First-principles data

Mg2CoH5 [I4mm] by r2SCAN -> computed band gap E<sub>g</sub> 0.2 eV [expt.: Mg2CoH5 (P4/nmm): band gap = 2.0 eV (empty Mg p-states to valence band edge, X-ray absorption and emission)]
Rb2Mo3O10 [C2/c] by r2SCAN -> shear modulus G 10 GPa, E-modulus 25 GPa
Er<sub>3</sub>Co<sub>2</sub>Ga<sub>4</sub> (12-31) surface [#174] by r2SCAN -> surface formation energy 1.5 J m⁻²
Ca<sub>3</sub>Mg<sub>2</sub>Ni<sub>13</sub> [#166] by r2SCAN -> shear modulus G 60 GPa, E-modulus 154 GPa
Sr<sub>4</sub>As<sub>2</sub>O [#139] by r2SCAN -> shear modulus G 36 GPa, E-modulus 87 GPa
TaMo<sub>2</sub>O<sub>6</sub> [#136] by r2SCAN -> V/N 12 Å3/atom
DyAg2Al2 [P4/nmm] by r2SCAN -> V/N 20 Å3/atom
Sc<sub>2</sub>Ni<sub>6</sub>B [#225] by r2SCAN (remark: the magnetic order is undecided) -> largest atom-resolved magnetic moment 0.15 Bohr magnetons, saturation magnetic polarisation J<sub>s</sub> 0.09 T, spin polarization ratio at the Fermi energy (absolute value) 48 %, min(E<sub>non</sub>-FM) − E<sub>FM</sub> 3 meV per magnetic atom
NaDyTi2O6 [Pmn21], (010) surface by r2SCAN+U -> surface formation energy 1.1 J m⁻²
strontium copper tellurate [I4/mmm, no. 139] by HSE06 -> computed band gap E<sub>g</sub> 3.3 eV
Zr<sub>5</sub>Ir<sub>3</sub> (10-10) surface [#193] by r2SCAN -> surface formation energy 1.9 J m⁻²
ZnSn(BO<sub>3</sub>)<sub>2</sub> [#148] by r2SCAN -> volumetric mass density 5.20 g cm⁻³, signed distance to the hull of all other phases (positive above) 12 meV/atom, atomisation energy per atom 5.61 eV atom⁻¹
V<sub>5</sub>Ge<sub>3</sub>B [#193] by r2SCAN -> V/N 13 Å3/atom
Li3CrO4 [Pmn21] by spin-polarised G0W0@HSE06 (with r2SCAN+U's spin-orbit coupling added) -> energy separation between spin-up and spin-down conduction band minima from one-shot GW on HSE06 with spin-orbit interaction 0.70 eV, G0W0(HSE06) quasiparticle gap including SOC 3.21 eV, energy of the lowest unoccupied d state above the CBM (G0W0 on HSE06, with SOC) 0.00 eV
BiO<sub>2</sub> [#15] by HSE06 -> computed band gap E<sub>g</sub> 2.4 eV [expt.: optical gap = 2.0 eV (monoclinic, powder, UV-Vis diffuse reflectance)]
NbAu [#67] by r2SCAN -> bulk modulus B 166 GPa
Au3InBi2 [Cmcm] by r2SCAN -> net magnetization 0.0 μ_B/atom
Fe6GeB2 [Immm] by r2SCAN+DMFT at 600 K with a fixed double counting, paramagnetic -> DMFT gap in the paramagnetic phase 0.0 eV, largest single-axis instantaneous local moment from dynamical mean-field theory 2.08 Bohr magnetons, largest long-lived local moment of the paramagnet along a single axis from dynamical mean-field theory 1.20 Bohr magnetons
Cu<sub>3</sub>Mn<sub>3</sub>S<sub>8</sub> [#166] by PBEsol+DMFT at 600 K with a fixed double counting, paramagnetic -> DMFT gap in the paramagnetic phase 0.0 eV
BaSrInSbO<sub>6</sub> [#216] by AFQMC on cohesion (with the RPA's size correction) -> AFQMC cohesive energy 4.97 eV atom⁻¹, ratio of the correlation contribution to the total cohesive energy 42.5 %
Li6MgGa2 [R-3m] by r2SCAN -> net magnetization 0.0 μ_B/atom
CuCrS2 [R3m] by r2SCAN -> volumetric mass density 4.57 g cm⁻³, signed distance to the hull of all other phases (positive above) 10 meV/atom, atomisation energy per atom 4.09 eV atom⁻¹
CoGa2O4 [Fd-3m] by r2SCAN+U (remark: without LO-TO splitting) -> maximum zone-center phonon frequency (no LO-TO splitting) 712 1/cm
Ag<sub>2</sub>Mn<sub>3</sub>(P<sub>2</sub>O<sub>7</sub>)<sub>2</sub> [#2] by r2SCAN+U -> formation energy -2.2 eV atom⁻¹
ordered CuGa<sub>0.5</sub>Al<sub>0.5</sub>Te<sub>2</sub> [#82] by derived from r2SCAN and from the RPA on formation and cohesion (on r2SCAN's orbitals) -> random-phase approximation energy of formation relative to the DFT value -0.08 eV atom⁻¹
Ti<sub>2</sub>Be<sub>17</sub> [#166] by r2SCAN -> bulk modulus B 130 GPa
Mg<sub>3</sub>Cu<sub>3</sub>Ga<sub>8</sub> (100) surface [#71] by r2SCAN -> WF 4.3 eV
Ca<sub>3</sub>Mo<sub>2</sub>O<sub>7</sub> [#36] by HSE06 -> computed band gap E<sub>g</sub> 1.6 eV
MnAu<sub>3</sub> [#194] by r2SCAN -> bulk modulus B 138 GPa
AlP3O9 [Cc] by r2SCAN+rVV10 -> V/N 11 Å3/atom [expt.: AlP3O9 (P21/c): volume = 13.98 Å³/atom (296 K, diffraction)]
h-Fe<sub>3</sub>O<sub>4</sub> [#63], u: 6.2, double counting: following, bands: pbesol, kelvin: 600 by PBEsol+DMFT at 600 K with U = 6.2 eV, paramagnetic -> largest long-lived local moment of the paramagnet along a single axis from dynamical mean-field theory 4.70 Bohr magnetons, largest single-axis instantaneous local moment from dynamical mean-field theory 4.73 Bohr magnetons
Ga4SbAs3 [P-43m] by r2SCAN+rVV10 -> formation energy -0.4 eV atom⁻¹